* monoclinic KO3Cl (P21/m): r2SCAN+D4 static k value 4.4; vs experimental value: static permittivity = 5.1 (295 K, dielectric measurement at 2 MHz)
* SiGe3 (P-4m2), +2.4% biaxial strain in the (001) plane: HSE06 hybrid DFT theoretical band gap 0.62 eV
* rutile GeO$_{2}$ (P4$_{2}$/mnm, no. 136), -1.6% [100] uniaxial strain: GW (G0W0@PBE) theoretical lowest direct bandgap 3.126 eV; vs experimental value: unstrained GeO2 (rutile, P42/mnm): band gap = 4.68 eV (10 K, optical absorption)
* trigonal SnVSe$_{4}$ (P$\bar{3}$m1, no. 164): DFT-LDA mean density of states in a window of roughly ±0.2 eV centred on E$_{F}$ 0.457 states/eV per atom, spin polarisation of the electronic states near the Fermi level 63.11 %, largest atomic spin magnetic moment 1.174 μB
* tetragonal NiLa$_{2}$SiS$_{6}$ (P4/mmm, no. 123), under 5 GPa pressure: r2SCAN meta-GGA mean density of states in a window of roughly ±0.2 eV centred on E$_{F}$ 0.231 states/eV per atom
* monoclinic ordered W$_{0.5}$Mo$_{0.5}$Se$_{0.25}$Te$_{1.75}$ (Pm, no. 6), (001) in-plane biaxial strain of +1%: PBE+D3(BJ) lattice parameter a 6.338 Å, b-axis length 3.481 Å, lattice parameter c 13.26 Å, volumetric mass density 8.739 g/cc, average nearest-neighbor distance ⟨d$_{NN}$⟩ 2.693 Å, shortest Mo–neighbor distance in the first coordination shell 2.537 Å
* monoclinic ordered Sc$_{1.5}$Al$_{1.5}$YN$_{4}$ (Cm, no. 8): DFT-LDA theoretical lowest direct bandgap 1.129 eV
* cubic BiCuK$_{2}$Br$_{6}$ (Fm$\bar{3}$m, no. 225), in the unit cell of K$_{2}$CuBiI$_{6}$: DFT (PBE) electron band mass 0.29 m₀
* orthorhombic NbCu$_{3}$Se$_{2}$S$_{2}$ (Cmm2, no. 35): r2SCAN meta-GGA directionally averaged hole effective mass (harmonic mean) 0.682 m₀
* V3Mn3Sn2 (Amm2), -0.8% biaxial strain in the (001) plane: DFT (PBEsol) net magnetization 0.35 μB per atom
* tetragonal NbRuBa$_{2}$O$_{6}$ (P4/mmm, no. 123), +3% (001) biaxial strain, out-of-plane dimension fixed: r2SCAN meta-GGA mean density of states in a window of roughly ±0.2 eV centred on E$_{F}$ 0.245 states/eV per atom, spin polarisation of the electronic states near the Fermi level -62.75 %, largest atomic spin magnetic moment 1.066 μB
* monoclinic TaHfSi$_{2}$O$_{8}$ (C2/m, no. 12), (100) in-plane biaxial strain of -2.25%: rVV10 (remark: doubtful) mean density of states in a window of roughly ±0.4 eV centred on E$_{F}$ 0.079 states/eV per atom
* tetragonal NiRuGeSi (P4mm, no. 99): DFT (PBEsol) V/N 12.4 Å^3/atom
* orthorhombic ordered MoHf$_{0.5}$Ti$_{0.5}$O$_{4}$ (Immm, no. 71): DFT (PBE) (remark: doubtful: it includes the strain energy of another functional's geometry) formation energy from the elements -2.49 eV per atom
* wurtzite BP (P6$_{3}$mc, no. 186): PBE0@PBE theoretical band gap 2.37 eV; vs experimental value: BP (F-43m): band gap = 2.0 eV (298 K)
* orthorhombic ordered Hf$_{0.25}$Zr$_{0.75}$O$_{2}$ (C222, no. 21): r2SCAN+D3(BJ)-ATM mean electronic dielectric constant ε$_{∞}$ 4.059, long-wavelength index of refraction (isotropic average) 2.015